Calculated properties

Compound & Symmetry & Case & experiment & Theory & Remark & Result \\
\hline
Zr$_4$C$_3$N & No. 166 & - & - & AM05 & - & DOS near E$_F$ (about ±0.2 eV) 0.165 states/eV per atom \\
B2 CuSc & - & - & - & PBEsol & - & DOS near E$_F$ (about ±0.2 eV) 0.656 states/eV per atom; mean Fermi velocity ⟨v$_F$⟩ 4.993 10⁵ m/s \\
SrPbNb$_2$O$_6$ & No. 123 & biaxially strained by +1% in the (001) plane & - & optB88-vdW & - & DOS near E$_F$ (about ±0.2 eV) 0.329 states/eV per atom; strain energy 2.982 meV atom⁻¹; average in-plane normal stress (+ tensile, − compressive) 3.495 GPa \\
CoNiAl$_2$ & No. 63 & biaxially strained by -1% in the (001) plane & - & PBE & - & DOS near E$_F$ (about ±0.2 eV) 0.676 states/eV per atom; spin polarization near the Fermi level -7.55 %; maximum spin magnetic moment on a single atom 0.221 μB; strain energy 2.654 meV atom⁻¹; average in-plane normal stress (+ tensile, − compressive) -3.503 GPa \\
MnZn$_3$ & No. 221 & lattice fixed to that of MnNi$_3$ & unstrained MnZn3 (α): ordered moment 2.5 μB (for Mn, neutron diffraction) & PW91 & - & DOS near E$_F$ (about ±0.2 eV) 0.434 states/eV per atom; mean Fermi velocity ⟨v$_F$⟩ 4.334 10⁵ m/s; spin polarization near the Fermi level 11.62 %; maximum spin magnetic moment on a single atom 1.905 μB \\
MnPtPdNi & No. 47 & - & - & r²SCAN & - & DOS near E$_F$ (about ±0.2 eV) 0.590 states/eV per atom; mean Fermi velocity ⟨v$_F$⟩ 4.380 10⁵ m/s; spin polarization near the Fermi level -36.60 %; maximum spin magnetic moment on a single atom 4.000 μB \\
Fe$_2$Co$_3$Ni$_3$ & No. 115 & - & - & PW91 & - & DOS near E$_F$ (about ±0.2 eV) 0.772 states/eV per atom; spin polarization near the Fermi level -60.86 %; maximum spin magnetic moment on a single atom 2.839 μB \\
Hf$_4$TiCN$_4$ & No. 160 & - & - & PBE & - & DOS near E$_F$ (about ±0.2 eV) 0.329 states/eV per atom \\
Mn6PtNiN2 & P4/mmm & +2.4% biaxial strain in the (001) plane, other dimensions held & - & r²SCAN+rVV10 & - & DOS near E$_F$ (about ±0.2 eV) 1.274 states/eV per atom; strain energy 26.11 meV atom⁻¹; average in-plane normal stress (+ tensile, − compressive) 16.36 GPa \\
Si$_3$Ge$_2$Sn & No. 156 & - & - & PBEsol & - & DOS near E$_F$ (about ±0.2 eV) 0.100 states/eV per atom \\
Tl$_2$La$_2$Sb$_2$O & No. 44 & - & - & PBE+D3(BJ) & - & DOS near E$_F$ (about ±0.2 eV) 0.310 states/eV per atom \\
TiCuSb & P63/mmc & - & - & r²SCAN & - & DOS near E$_F$ (about ±0.2 eV) 1.112 states/eV per atom \\
ordered Hf$_{0.75}$Ti$_{0.25}$N & No. 221 & - & - & revPBE & - & DOS near E$_F$ (about ±0.2 eV) 0.405 states/eV per atom; Voigt–Reuss–Hill shear modulus 161.0 GPa; isotropic Young's modulus in the Voigt–Reuss–Hill (VRH) scheme 400.3 GPa; C$_{11}$ 553.4 GPa; C$_{12}$ 113.1 GPa; C$_{44}$ 130.3 GPa \\
MoVSe4 & - & sheet & - & LDA & - & DOS near E$_F$ (about ±0.2 eV) 0.718 states/eV per atom; maximum spin magnetic moment on a single atom 0.000 μB \\
Ni2Zn2SbAs & P4mm & -0.5% uniaxial strain along [001] & - & PBE & - & DOS near E$_F$ (about ±0.2 eV) 0.406 states/eV per atom \\
rocksalt NbC & - & biaxially strained by +2.4% in the (001) plane & - & PBEsol & - & DOS near E$_F$ (about ±0.2 eV) 0.380 states/eV per atom; mean Fermi velocity ⟨v$_F$⟩ 7.888 10⁵ m/s; strain energy 28.65 meV atom⁻¹; average in-plane normal stress (+ tensile, − compressive) 16.72 GPa \\
CrB & No. 63 & ε_[010] = -2%, uniaxial & - & r²SCAN & - & DOS near E$_F$ (about ±0.2 eV) 0.600 states/eV per atom; mean Fermi velocity ⟨v$_F$⟩ 3.662 10⁵ m/s; strain energy 6.124 meV atom⁻¹; uniaxial stress (+ tensile, − compressive) -12.26 GPa \\
ordered Hf$_{0.5}$Ti$_{0.5}$N & No. 187 & biaxially strained by -1% in the (11$\bar{2}$0) plane & - & PBEsol & - & DOS near E$_F$ (about ±0.2 eV) 0.253 states/eV per atom; strain energy 4.347 meV atom⁻¹; average in-plane normal stress (+ tensile, − compressive) -6.617 GPa \\
AuTlSe$_2$ & No. 119 & - & - & r²SCAN+D4 & - & DOS near E$_F$ (about ±0.2 eV) 0.715 states/eV per atom; mean Fermi velocity ⟨v$_F$⟩ 4.065 10⁵ m/s \\
CuBr$_2$ & No. 164 & - & CuBr2 (C2/m): ordered moment 0.39 μB (for Cu, 1.8 K, neutron powder diffraction) & vdW-DF2 & - & DOS near E$_F$ (about ±0.2 eV) 1.205 states/eV per atom; mean Fermi velocity ⟨v$_F$⟩ 1.687 10⁵ m/s; spin polarization near the Fermi level -75.66 %; maximum spin magnetic moment on a single atom 0.355 μB \\
Zr4TiN5 & C2/m & - & - & PBEsol & - & DOS near E$_F$ (about ±0.2 eV) 0.372 states/eV per atom \\
ZrCrN2 & P-3m1 & on the lattice of ZrMoN2 & - & PBE & - & DOS near E$_F$ (about ±0.2 eV) 0.470 states/eV per atom; mean Fermi velocity ⟨v$_F$⟩ 2.571 10⁵ m/s; spin polarization near the Fermi level 47.96 %; maximum spin magnetic moment on a single atom 2.382 μB \\
TaPt3 & Pmmn & -3% biaxial strain in the (001) plane, other dimensions held & - & r²SCAN & - & DOS near E$_F$ (about ±0.2 eV) 0.499 states/eV per atom; strain energy 63.48 meV atom⁻¹; average in-plane normal stress (+ tensile, − compressive) -23.51 GPa \\
ordered PtGe$_{0.5}$Si$_{0.5}$ & No. 31 & biaxially strained by +1% in the (010) plane & - & revPBE & - & DOS near E$_F$ (about ±0.2 eV) 0.254 states/eV per atom \\
IrRhCo2 & Cm & - & - & optB86b-vdW & - & DOS near E$_F$ (about ±0.2 eV) 1.451 states/eV per atom; mean Fermi velocity ⟨v$_F$⟩ 3.099 10⁵ m/s; spin polarization near the Fermi level -4.47 %; maximum spin magnetic moment on a single atom 1.073 μB \\
VSnS$_4$ & No. 164 & - & - & LDA & doubtful & DOS near E$_F$ (about ±0.2 eV) 0.324 states/eV per atom; spin polarization near the Fermi level 75.22 % \\
Ba2RuTaO6 & P4/mmm & - & - & PBE & - & DOS near E$_F$ (about ±0.2 eV) 0.262 states/eV per atom; spin polarization near the Fermi level -40.95 %; maximum spin magnetic moment on a single atom 0.614 μB \\
Mg3SbAs & Cmme & at 1.5 GPa & - & LAK & - & DOS near E$_F$ (about ±0.2 eV) 0.031 states/eV per atom \\
LiAuSn2 & P-3m1 & -1.5% uniaxial strain along [0001], other dimensions held & - & r²SCAN & - & DOS near E$_F$ (about ±0.2 eV) 0.333 states/eV per atom; mean Fermi velocity ⟨v$_F$⟩ 10.21 10⁵ m/s \\
bcc Pt & - & - & - & AM05 & - & DOS near E$_F$ (about ±0.2 eV) 0.958 states/eV per atom; mean Fermi velocity ⟨v$_F$⟩ 6.803 10⁵ m/s; ΔE vs. FCC 123.7 meV atom⁻¹ \\
TiNbRu$_2$ & No. 123 & biaxially strained by +1% in the (001) plane & - & PBEsol & - & DOS near E$_F$ (about ±0.2 eV) 0.909 states/eV per atom; mean Fermi velocity ⟨v$_F$⟩ 3.438 10⁵ m/s; strain energy 2.003 meV atom⁻¹; average in-plane normal stress (+ tensile, − compressive) 2.702 GPa \\
Nb$_2$CoAlS$_2$ & No. 6 & ε_[100] = -1.5%, uniaxial & - & r²SCAN & - & DOS near E$_F$ (about ±0.2 eV) 0.333 states/eV per atom \\